VHfI6 [P-31m, #162]
functional: r2SCAN+D3(BJ)
remark: not the ground state
magnetic moment: 0.38 μB per atom

RuOF [P3m1, #156]
functional: r2SCAN
magnetic moment: 0.33 μB per atom

VSnAsO6 [P312, #149]
functional: HSE06
remark: not the ground state
magnetic moment: 0.22 μB per atom

Co2ZrBa [P4/mmm, #123]
functional: PBEsol+SOC
magnetic moment: 0.25 μB per atom

MnZr3O [Pm-3m, #221]
functional: AM05+SOC
magnetic moment: 0.57 μB per atom

MnFr2I2Cl4 [I4/mmm, #139], +0.5% (001) biaxial strain
functional: HSEsol
magnetic moment: 0.33 μB per atom

ReCaF6 [R-3m, #166], in the SrReF6 lattice
functional: r2SCAN
magnetic moment: 0.38 μB per atom

isoferroplatinum (Pt3Fe), ε_biax = +1.6% in the (001) plane, all other strains zero
functional: MVS
remark: not the ground state
magnetic moment: 1.28 μB per atom
lab value: unstrained Fe0.25Pt0.75 (alloy, Fm-3m): saturation moment per atom 0.94 μB (4.2 K, magnetization)